DFT results

- Cl in I-43m: HSE06+D3 calculated density 1.079 g/cm3, average nearest-neighbor distance ⟨dNN⟩ 1.964 Å, shortest distance between chlorine and a neighbouring atom 1.964 Å; vs experiment: Cl2 (orthorhombic, Cmce): density 2030 kg/m³, or 2.03 g/cm³
- ScCu2O4 in I4_1/a, constrained to the GdCu2O4 lattice: HISS electronic density of states near the Fermi level (within about 0.4 eV) 0.118 states/eV per atom, spin polarization near EF 100 %, largest atomic spin magnetic moment 0.580 μ_B
- Cu2CoCrO4 in P-3m1, moments aligned ↑↑↓: HSE06 calculated bandgap 2.48 eV
- C18H10Te4 in P-1, at 3 GPa: HSE06+D3(BJ) volume per atom 10.9 A^3/atom
- AuAg2Sb4 in C2/m: PET-OMAD-S (machine-learned potential) lowest zone-center optical phonon frequency (negative if imaginary) 30.54 cm^-1
- Mn6SiGeC2 in I-42m, +1% (001) biaxial strain: PBEsol (remark: doubtful) net spin moment 0.18 Bohr magnetons per atom
- VRu2Ga in P4_2/mmc: PET-MAD-S 1.6 (machine-learned potential) Voigt–Reuss–Hill shear modulus 94.81 GPa, VRH Young's modulus 247.2 GPa, Γ-point frequency of the computational cell's topmost phonon branch 345.4 cm^-1, relative energy E_rel (reference: Fm-3m ordering) 86.40 meV/atom, polycrystalline Poisson's ratio ν (Hill average) 0.303, aggregate compressional wave velocity VP 5.807 km s⁻¹
- C5H4Br2OS2 in C2/c: SevenNet-0+D3(BJ) (machine-learned potential) volume per atom 14.5 A^3/atom; vs experiment: volume 15.00 Å³/atom (100 K, diffraction)
- Fe5Co6Ga in Cmmm, +2.25% shear strain between [001] and [010]: PBEsol electronic density of states near the Fermi level (within about 0.4 eV) 0.768 states/eV per atom, spin polarization near EF -57.39 %, largest atomic spin magnetic moment 2.776 μ_B, E_strain 2.664 meV/atom, tangential stress 3.405 GPa
- Cs2LuInI6 in P4/mmm, P4/mmm ordered phase, 67% dissimilar pairs: PBEsol relative energy E_rel (reference: Fm-3m ordering) 35.63 meV/atom
- LaYAl2O6 in Imm2: PBEsol orientationally averaged electronic relative permittivity εr,∞ 4.493, direction-averaged n(0) 2.120
- ZrTi2Si2 in P4/mbm, uniaxial strain ε = -3% along [001]: r²SCAN lattice parameter along the a axis 6.982 Å, unit cell dimension c 3.289 Å, calculated density 5.036 g/cm3, average nearest-neighbor distance ⟨dNN⟩ 2.566 Å, shortest bond length from Zr to its first coordination sphere 2.772 Å, longest Zr–neighbour distance in the first coordination sphere 3.289 Å
- Cu2Sb-type MnAlGe in P4/nmm: PBEsol formation energy per atom -0.24 eV per atom
- Ca2ScTaO6 in P4/mmm: SevenNet-0 (machine-learned potential) (remark: without LO-TO splitting) maximum zone-center phonon frequency (no LO-TO splitting) 809 cm^-1
- Fe2CoNiGe8 in Immm: PBEsol net spin moment 0.10 Bohr magnetons per atom
- B2 NiMn in Pm-3m, +1% (001) biaxial strain: MEAM (force field) E_strain -1.514 meV/atom, average of the two in-plane principal stresses (tension taken as positive) -1.588 GPa
- Sn3Si2 in R-3m, -1% (0001) biaxial strain: GFN1-xTB (tight binding) volume per atom 28.4 A^3/atom
- Fe4Ir2GaSi in P-4m2: PBEsol net spin moment 1.18 Bohr magnetons per atom
- SrNiO3 in P63mc, -1.5% biaxial strain in the (11-20) plane: PBEsol+DMFT calculated bandgap 1.99 eV
- NpCuNO in P4/nmm: PBEsol+SOC electronic density of states near the Fermi level (within about 0.2 eV) 1.420 states/eV per atom, largest atomic spin magnetic moment 2.788 μ_B, maximum magnitude of the site-projected orbital moment 2.419 μ_B
- LiHTe in Pmc21: rev-vdW-DF2 (remark: doubtful) me* 0.46 m_e
- TiZr2C2 in Immm, +2% (001) biaxial strain: r²SCAN longest Ti–neighbour distance in the first coordination sphere 2.235 Å, ε⊥ (normal to the (001) plane) -0.782 %
- RhIn2 in Fm-3m: PET-MAD-S 1.6 (machine-learned potential) Voigt–Reuss–Hill shear modulus 23.57 GPa, VRH Young's modulus 65.65 GPa, elastic stiffness coefficient c11 141.5 GPa, elastic stiffness coefficient c12 82.51 GPa, elastic stiffness coefficient c44 20.28 GPa, polycrystalline Poisson's ratio ν (Hill average) 0.393
- ScTi4Ga5 in P4/mmm: r²SCAN electronic density of states near the Fermi level (within about 0.2 eV) 0.614 states/eV per atom, spin polarization near EF 9.39 %, largest atomic spin magnetic moment 0.304 μ_B